Q: What does r²SCAN give for the Sc2SnSb(101) surface (Cmcm, no. 63)?
A: The work function is 4.2 eV.

Q: What does r²SCAN give for the L12 ScAl3(221) surface?
A: The work function is 4.0 eV.

Q: What does r²SCAN give for the Zr5N2(510) surface (C2/c, no. 15)?
A: The work function is 3.9 eV.

Task: estimate the r²SCAN result for the La3Pd4Ge4(107) surface (Immm, no. 71).
Answer: work function 3.7 eV

Q: What does r²SCAN give for the CaIn5O8(100) surface (F-43m, no. 216)?
A: The work function is 3.8 eV.

Q: What does r²SCAN give for the Hf2ZrO(100) surface (Cmmm, no. 65)?
A: The work function is 3.8 eV.

Task: estimate the r²SCAN+rVV10 result for the SbTe3(211) surface (P4/mmm, no. 123).
Answer: work function 4.7 eV

Task: estimate the r²SCAN result for the (010) surface of Dy3MgIn (Cmcm).
Answer: work function 3.2 eV

Q: What does r²SCAN give for the (112) surface of MoPd7 (C2/m)?
A: The work function is 5.0 eV.

Q: What does r²SCAN give for the ScPtSi(201) surface (Pnma, no. 62)?
A: The work function is 3.8 eV.

Task: estimate the r²SCAN+rVV10 result for the HoGa(010) surface (Cmcm, no. 63).
Answer: work function 3.1 eV

Q: What does r²SCAN give for the (210) surface of W (Pm-3n)?
A: The work function is 4.5 eV.
Measurements on W (Im-3m) find a work function of 4.38 eV ((210) face).

Task: estimate the r²SCAN result for the CaGdPt4(100) surface (F-43m, no. 216).
Answer: work function 3.4 eV

Q: What does r²SCAN give for the Y3AgN(130) surface (Imma, no. 74)?
A: The work function is 2.8 eV.

Task: estimate the r²SCAN result for the SrZnBi2(118) surface (I4/mmm, no. 139).
Answer: work function 3.5 eV

Q: What does r²SCAN give for the Sn2Te5(0001) surface (R-3m, no. 166)?
A: The work function is 4.9 eV.

Q: What does r²SCAN give for the CrAl7(101) surface (Cmmm, no. 65)?
A: The work function is 4.1 eV.

Task: estimate the GGA-PBEsol result for the (111) surface of WRh (Pmma).
Answer: work function 4.9 eV

Q: What does r²SCAN give for the (123) surface of Pt6AuZn5 (Immm)?
A: The work function is 5.0 eV.

Task: estimate the r²SCAN result for the VPtAl(10-13) surface (P63/mmc, no. 194).
Answer: work function 4.4 eV

Task: estimate the r²SCAN result for the Pd6Si(111) surface (Cmcm, no. 63).
Answer: work function 4.9 eV

Q: What does r²SCAN+rVV10 give for the Tm2Hg(011) surface (Pnma, no. 62)?
A: The work function is 3.6 eV.

Task: estimate the GGA-PBEsol result for the Zr5AuIn2(101) surface (P4/mmm, no. 123).
Answer: work function 3.8 eV

Task: estimate the r²SCAN result for the (111) surface of fcc Ca (Fm-3m).
Answer: work function 3.0 eV
When Ca (Fm-3m) is measured, the work function is 2.9 eV (approximate).